First-principles data

Compound, Space group, System, Functional, Remark, Computed energy band gap [eV], experiment
cubic NbWTa2, F-43m, -, HSEsol, -, 0.00, -
tetragonal SnNa2MgS4, I-4, -, DFT-HSE06, -, 3.57, -
triclinic GaSbSSe3, P1, -, DFT-HSE06, -, 2.32, -
MoOBr2I2, C2/m, -, r²SCAN+rVV10, -, 0.00, -
rhombohedral YRbTe2, R-3m, -, DFT-HSE06, -, 2.06, -
NbAl, Cmcm, -, r²SCAN-L, -, 0.00, -
hexagonal Sc2SbBi, P63/mmc, P = 4 GPa, DFT-PBEsol, -, 0.00, -
orthorhombic ordered Sn0.375Si0.125Ge0.5, Pmm2, P = 6 GPa, DFT (LDA), -, 0.00, -
orthorhombic Zn5Se2S2Te, Imm2, -, DFT-r2SCAN, -, 1.55, -
tetragonal KRbSe, P4/nmm, -, DFT-PBEsol, -, 1.85, -
hexagonal V2WC2Si, P63/mmc, -, DFT-r2SCAN, -, 0.00, -
orthorhombic NaK3C4N4, Fmm2, -, DFT (LDA), -, 4.87, -
B20 RuSi, -, -, DFT-r2SCAN, -, 0.29, band gap 0.31 eV (activated resistivity)
rhombohedral In4P2AsSb, R3m, -, r²SCAN+D4, -, 0.00, -
monoclinic SnHgCu2Se3Te, Cm, -1% equibiaxial strain in (010), HISS+SOC, doubtful, 0.49, -
rhombohedral MgBr2, R-3m, -, HSEsol, -, 5.48, MgBr2 (P-3m1): band gap 8.2 eV
monoclinic CdCo2ZrHf, C2, -, BEEF-vdW, -, 0.00, -
trigonal HgCd2MgS4, P3m1, -, DFT-HSE06, -, 1.76, -
trigonal Cu2BaGeS4, P3121, "(0001)-plane biaxial strain: +1.6%, cell clamped out of plane", DFT-PBEsol, -, 0.94, unstrained Cu2BaGeS4 (P3121): band gap 2.49 eV (UV-vis diffuse reflectance)
TiRh2Ga, I4/mmm, -, WC, -, 0.00, -
Ga3AlN3As, Pm, -1.2% biaxial strain in the (001) plane, mBEEF, -, 0.00, -
orthorhombic Pb6PtPdSr2, Amm2, -, DFT-HSE06, -, 0.00, -
WGeSi, C2/m, -, DFT-HSE06, -, 0.00, -
Au2Ag2In3Sn5, Fmm2, -, HISS, -, 0.00, -